PBEsol predicts that Na4KRbH6 (space group #12) has a static relative permittivity of 12.
When GaN (F-43m) is measured, the band gap is 3.27 eV (sphalerite). r2SCAN+D3(BJ) predicts that zincblende GaN has a calculated energy gap of 2.2 eV.
r2SCAN predicts that chalcopyrite CuBSe2 (uniaxial [001] strain of -4.5%, laterally clamped) has a calculated direct gap Eg,dir of 1.412 eV.
LMBJ gives Al3AsSb2 (space group #44) a harmonic mean of the directional hole effective masses of 0.256 m0.
When unstrained TiNiO3 (R-3) is measured, the highest zone-centre phonon is 705 cm⁻¹ (powder, Raman spectroscopy). rigid-ion Morse (force field) gives ilmenite TiNiO3 (space group #148) (-0.5% uniaxial strain parallel to [0001]) (remark: not the ground state; without LO-TO splitting) a highest optical phonon frequency at Γ of 806 cm-1.
PBEsol gives ZnK2Cl4 (space group #139) (keeping the Rb2ZnCl4 lattice) a calculated direct gap Eg,dir of 3.581 eV.
r2SCAN gives AlPdMg2 (space group #194) a cell parameter a of 4.387 Å, a c lattice constant of 8.642 Å, a mass density of 4.196 g/cm3 and an average nearest-neighbor distance of 2.699 Å.
HSE06 gives NiCaOS (space group #36) (remark: doubtful: it relaxed to a cell whose proportions differ from the given one's by over 8%) an electronic density of states near the Fermi level (within about 0.4 eV) of 0.332 states/eV per atom and a Γ-point frequency of the computational cell's topmost phonon branch of 561.2 cm-1.
optB86b-vdW gives Pd5Mn (space group Cmmm) a volume of 15 A^3/atom.
PBEsol predicts that BiCuO2 (space group #12) has a min. optical phonon freq. at Γ (imag. as negative) of 59.00 cm-1.
PBEsol gives Ga2InZr (space group #119) (keeping the ZrInAl2 lattice) an electronic density of states near the Fermi level (within about 0.2 eV) of 0.310 states/eV per atom, an average band velocity magnitude at EF of 6.872 10⁵ m/s, a Drude ħω_p (rms average over x, y and z) of 4.812 eV, an intraband plasma energy for polarisation parallel to the basal plane of 4.939 eV, a Drude plasma frequency for light polarized along c of 4.547 eV and an orientation-averaged ρλ product of 16.23 10⁻¹⁶ Ω m².
r2SCAN predicts that Be3Zn2S3Se2 (space group R3m) has a conduction-band effective mass of 0.40 m0.